Computed values

Compound, Symmetry, System, Method, Remark, Effective mass of electrons [m0], measured
Ag2ZnSnS4, I-42m, -, "HSE06 with spin-orbit coupling where it matters, over all directions", -, 0.20, -
InZnPTe, R3m, carriers: both, HSE06 with spin-orbit coupling where it matters, -, 0.11, -
Sr4HfN4, P-1, -, "r²SCAN, without spin-orbit coupling, over all directions", -, 0.39, -
SiC, Pbca, carriers: both, "HSE06 with spin-orbit coupling where it matters, over all directions", -, 0.41, SiC (phase not stated): electron mass 0.6 m_e (mean value)
In₂ZnSiN₄, Pc, -, "r²SCAN, without spin-orbit coupling, over all directions", -, 0.19, -
PdPtSe₂ (palladium platinum selenide), Pmmm, carriers: both, "HSE06 with spin-orbit coupling where it matters, over all directions", -, 0.68, -
AgIn₅S₈ (silver indium sulfide), F4̄3m, -, "HSE06 with spin-orbit coupling where it matters, over all directions", -, 0.14, "AgIn5S8 (alloy, Fd-3m): electron mass 0.2 m_e (fit to temperature-dependent Hall data)"
ZnNdPO, R3̄m, -, "HSE06 with spin-orbit coupling where it matters, over all directions", without spin-orbit coupling, 0.66, -
GaBF₄, I4̄2m, -, "HSE06 with spin-orbit coupling where it matters, over all directions", -, 0.89, -
AlSi₂C₂N, P3m1, -, "HSE06 with spin-orbit coupling where it matters, over all directions", -, 0.35, -
HgAl2Te4, I-4, carriers: both, HSE06 with spin-orbit coupling where it matters, -, 0.26, -
Pb2ZrTiO6, P4mm, -, "r²SCAN, without spin-orbit coupling, over all directions", -, 1.12, -
AlSi₈As, Pmn2₁, -, "HSE06 with spin-orbit coupling where it matters, over all directions", -, 0.33, -
Mg₂CdS₃ (magnesium cadmium sulfide), Cmc2₁, -, "r²SCAN, without spin-orbit coupling, over all directions", -, 0.28, -
GaSiS, R3̄m, -, "HSE06 with spin-orbit coupling where it matters, over all directions", -, 0.22, -
InAsSe₃, P3m1, -, "HSE06 with spin-orbit coupling where it matters, over all directions", -, 0.21, -